| Compound | Symmetry | System | measured | Functional | Remark | Result |
|---|---|---|---|---|---|---|
| Fr2Pd3Te4 | Fmmm | - | - | HSE06 | doubtful: it includes the strain energy of another functional's geometry | formation energy -0.84 eV atom⁻¹ |
| Na2FeSe2 | Ibam | neutral Fe interstitial, 30-atom cell | - | LDA | not the ground state | net spin magnetization integrated over the cell 26 μ_B; maximum local spin moment 3.072 μ_B |
| Li2TlBiCl6 | R-3 | Na substituting for Li, 1 in 6 | - | PBEsol | - | ΔE_sub 0.10 eV |
| BeLi2Ge | Imm2 | - | - | OFR2 | - | calculated energy gap 0.38 eV |
| Au2AgIn2Sn | P-4m2 | neutral Sn-on-Ag antisite, 24-atom cell, from the pure elements | - | r²SCAN+SOC | doubtful | formation energy E_f -0.56 eV |
| TaCs2Br6(110) surface | Fm-3m | 15.1 Å thin film | - | SOGGA | doubtful: it includes the strain energy of another functional's geometry | specific surface energy 0.10 J m⁻² |
| CuH3NCl | I213 | - | - | HSE06 | - | calculated largest spacing between adjacent energy levels near the Fermi level 3.584 eV; calculated energy gap between occupied and unoccupied states 3.584 eV |
| In2CoZr4Hf2 | Amm2 | - | - | PET-OMat-S (machine-learned potential) | - | transverse wave speed cT in a polycrystalline solid 2.286 km/s; Debye characteristic temperature from elastic data 274.0 K |
| GaPdMg(10-10) surface | P-62m | 14.9 Å thin film | - | r2SCAN | - | electron work function 4.25 eV |
| cubic BaF2 | Fm-3m | - | volume 19.86 Å³/atom (diffraction) | HSE06 | - | V/N 19.9 Å^3/atom |
| Sn4CuAu3 | P-3m1 | point defect Va(Au)^{×} (site 2 of 4), 48-atom host supercell, chemical potentials taken from the elemental phases | - | HSE06 | doubtful: it includes the strain energy of another functional's geometry | formation energy E_f 0.52 eV |
| Ga4AuRh3La2 | P-4m2 | point defect Au(La)^{×}, 30-atom host supercell, chemical potentials taken from the elemental phases | - | HSE06 | doubtful: it includes the strain energy of another functional's geometry | formation energy E_f 3.17 eV |